1. Au$_{8}$Sb(100) surface (No. 139), t$_{film}$ = 8.9 Å: r²SCAN (remark: doubtful) density of states within about 0.2 eV of the Fermi energy 0.333 states/eV per atom
2. Pb3O4 (P42/mbc), Tl substituting for Pb (3-fold site), 1 in 12: MACE-MPA-0 (machine-learned potential) ΔE$_{sub}$ 1.37 eV
3. NaKRbSb (No. 216), Sn$_{Sb}$ center, substitution level 1/8: r²SCAN total spin moment per cell 1 Bohr magnetons, largest single-site spin moment (m$_{max}$) 0.448 Bohr magnetons
4. SnIr$_{2}$SrSb(100) surface (No. 129), t$_{film}$ = 8.8 Å: r²SCAN surface energy per unit area 0.93 J/m2
5. fluorite-type radium fluoride: GGA-PBEsol G$_{VRH}$ 22.66 GPa, Young's modulus E in the Hill approximation 59.96 GPa, C11 84.73 GPa, C12 42.27 GPa, C44 23.67 GPa, Poisson's ratio ν$_{H}$ in the Hill approximation 0.323
6. Hg$_{3}$Cd$_{3}$S$_{4}$Se$_{2}$ (No. 156), P$_{Se}$ center (next to 4 Cd), substitution level 1/6: HSE theoretical widest band gap in the vicinity of the Fermi level 0.461 eV, theoretical energy gap between occupied and unoccupied states 0.000 eV
7. Al$_{4}$IrBa (No. 51): GGA-PBEsol cell volume per atom 20.8 Å^3/atom
8. MnCuSeTe (No. 8): SOGGA density of states within about 0.4 eV of the Fermi energy 0.518 states/eV per atom, largest single-site spin moment (m$_{max}$) 3.874 Bohr magnetons
9. KRhTe2 (P-3m1): HSE (remark: doubtful: it includes the strain energy of another functional's geometry) enthalpy of formation -0.84 eV/atom
10. SbBO$_{3}$ (No. 2), sheet, layer count 1: HSE06+D3(BJ) IP 6.64 eV
11. InYb$_{2}$Ge$_{2}$ (No. 127), Ag$_{In}$ center, substitution level 1/6: r²SCAN unit cell dimension a 7.258 angstrom, unit-cell edge length c 4.270 angstrom, average distance from the dopant site to its 4 nearest neighbors 2.819 angstrom, relative change in volume per atom -0.565 %
12. Pd$_{5}$Ir$_{2}$Zn (No. 74): r²SCAN density of states within about 0.4 eV of the Fermi energy 1.116 states/eV per atom
13. lead sesquioxide(001) surface (No. 62), t$_{film}$ = 11.7 Å: HSE (remark: doubtful: the cells may differ in a second way, such as a distortion that only some of them made, so their differences needn't come from the stated change) surface energy per unit area 0.45 J/m2
14. MnSr$_{2}$O$_{3}$F(100) surface (No. 129), t$_{film}$ = 5.7 Å: optB88-vdW (remark: not the ground state; doubtful: it includes the strain energy of another functional's geometry) surface energy per unit area 1.15 J/m2
15. AgAl3 (P4/nmm), (100) surface, 8.6 Å film: LDA (remark: doubtful: it includes the strain energy of another functional's geometry) surface energy per unit area 1.10 J/m2
16. PbCaSr$_{2}$S$_{4}$ (No. 10), Ca$_{Sr}^{×}$ center (site 1 of 2), 32-site supercell: SCAN0 theoretical widest band gap in the vicinity of the Fermi level 4.077 eV, theoretical energy gap between occupied and unoccupied states 4.077 eV
17. Ti3ZnN (P63/mmc): r²SCAN+D3(BJ)-ATM density of states within about 0.4 eV of the Fermi energy 0.435 states/eV per atom
18. Ru$_{2}$LaGe$_{2}$(100) surface (No. 139), t$_{film}$ = 6.4 Å: WC workfunction 3.79 eV
19. CuMn$_{5}$Ge$_{2}$ (No. 38): HSE magnetic moment per atom 2.68 Bohr magnetons per atom
20. CaCu2SiS4 (I-42m): DD-r²SCANH theoretical widest band gap in the vicinity of the Fermi level 3.160 eV, theoretical energy gap between occupied and unoccupied states 3.160 eV
21. Pt$_{4}$Co$_{2}$Fe$_{3}$ (No. 12): GGA-PBEsol magnetic moment per atom 1.49 Bohr magnetons per atom
22. Pd$_{3}$Pt$_{2}$ (No. 139), Au$_{Pd}$ center (next to 8 Pd and 4 Pt), substitution level 1/15: r²SCAN density of states within about 0.4 eV of the Fermi energy 1.544 states/eV per atom
23. TaPd6Te (P4/mmm), Fe substituting for Pd (next to 8 Pd and 4 Ta), 1 in 24: GGA-PBEsol density of states within about 0.4 eV of the Fermi energy 0.582 states/eV per atom, spin polarization near the Fermi level -13.75 %, total spin moment per cell 2.277 Bohr magnetons, largest single-site spin moment (m$_{max}$) 2.325 Bohr magnetons
24. MgBi2O6 (P42/mnm), Au substituting for Bi, 1 in 8: vdW-DF2 (remark: doubtful: it includes the strain energy of another functional's geometry) ΔE$_{sub}$ 3.59 eV
25. GaCo$_{2}$Nb$_{2}$Sb (No. 122), Hf$_{Nb}$ center, substitution level 1/8: GGA-PBEsol (remark: doubtful: it relaxed to a cell whose proportions differ from the given one's by over 8%) theoretical widest band gap in the vicinity of the Fermi level 0.819 eV, theoretical energy gap between occupied and unoccupied states 0.000 eV
26. Zn$_{4}$AuIr$_{2}$ (No. 65), Cd$_{Zn}$ center (11-fold site), substitution level 1/16: vdW-DF-C09 density of states within about 0.4 eV of the Fermi energy 0.302 states/eV per atom
27. Cs4 O6 S1 Se1 (P3m1, #156): GGA-PBEsol (remark: doubtful) hole eff. mass (directional harmonic avg.) 3.302 mₑ
28. Ti8Si2CN3 (Cm): HSE enthalpy of formation -1.29 eV/atom
29. ordered MoS$_{0.25}$Se$_{1.5}$Te$_{0.25}$ (No. 6), V$_{Mo}^{×}$ center (site 4 of 4), 24-site supercell: r²SCAN0 (remark: doubtful: the cell, or its vacuum, may be too small for this result) theoretical widest band gap in the vicinity of the Fermi level 0.889 eV, theoretical energy gap between occupied and unoccupied states 0.889 eV
30. Al$_{5}$Si(10$\bar{1}$0) surface (No. 189), t$_{film}$ = 4.2 Å: r²SCAN+rVV10 workfunction 4.21 eV
31. Al$_{8}$Pt$_{4}$MoTaTi$_{2}$ (No. 42): r²SCAN mass per unit volume 9.153 g/cc, avg. NN distance r$_{NN}$ 2.687 angstrom, unit cell dimension a 7.808 angstrom, unit cell dimension b 7.874 angstrom, unit-cell edge length c 16.16 angstrom, mean interatomic distance between molybdenum and its 12 nearest neighbouring atoms 2.754 angstrom
32. rhombohedral LaGaO3 (R-3c), Y substituting for La, 1 in 6: HISS theoretical widest band gap in the vicinity of the Fermi level 6.848 eV, theoretical energy gap between occupied and unoccupied states 6.848 eV [observed: undoped LaGaO3 (Pnma): band gap = 4.4 eV]